## BIn3N8Y4 [P3m1, #156]
DFT-HSE06 results
lattice constant a: 3.633 Å
lattice constant c: 22.09 Å
density: 5.413 g/cm³
mean distance to the nearest neighbour: 2.088 Å
shortest distance from In to its first shell of neighbours: 2.144 Å
longest distance from In to its first shell of neighbours: 2.345 Å

## AuCs3Ge4 [Pmmn, #59], -1.5% axial strain in the [010] direction
DFT-r2SCAN results
lattice constant a: 7.290 Å
lattice constant b: 12.96 Å
lattice constant c: 6.168 Å
density: 5.051 g/cm³
mean distance to the nearest neighbour: 2.962 Å
shortest distance from Ge to its first shell of neighbours: 2.545 Å
experiment: AuCs3Ge4 (Pmmn): a = 7.179, b = 12.993, c = 6.122 Å (on the paper's own axes)

## Hf4MoIr3 [I4/mmm]
DFT-PBEsol results
lattice constant a: 4.625 Å
lattice constant c: 12.77 Å
density: 16.86 g/cm³
mean distance to the nearest neighbour: 2.806 Å

## σ-AlTa2 [P4_2/mnm, #136], ε_biax = +2.4% in the (001) plane
DFT-r2SCAN results
lattice constant a: 10.14 Å
lattice constant c: 5.116 Å
density: 12.27 g/cm³
mean distance to the nearest neighbour: 2.684 Å
shortest distance from Ta to its first shell of neighbours: 2.536 Å
longest distance from Ta to its first shell of neighbours: 3.359 Å
experiment: unstrained AlTa2 (Nb2Al type, P42/mnm): a = 9.828, c = 5.232 Å; unstrained AlTa2 (P42/mnm): density 12.774 g/cm³ (X-ray)

## BiBr6Cs2K [Fm-3m, #225]
DFT-HSE06 results
lattice constant a: 11.99 Å
density: 3.826 g/cm³
mean distance to the nearest neighbour: 3.155 Å

## CsMn2F5 [Imma]
PBE+U results
lattice constant a: 6.724 Å
lattice constant b: 7.890 Å
lattice constant c: 11.24 Å

## BaPdS2 [Cmcm, #63], ε_biax = -3% in the (001) plane
DFT-HSE06 results
lattice constant a: 6.618 Å
lattice constant b: 10.31 Å
lattice constant c: 5.806 Å
density: 5.159 g/cm³
mean distance to the nearest neighbour: 2.529 Å
shortest distance from Ba to its first shell of neighbours: 3.064 Å

## FeNb2S6 [Cm]
HSE06+D3 results
lattice constant a: 5.530 Å
lattice constant b: 9.579 Å
lattice constant c: 6.418 Å
density: 4.423 g/cm³
mean distance to the nearest neighbour: 2.326 Å
β of the conventional cell: 106.5 °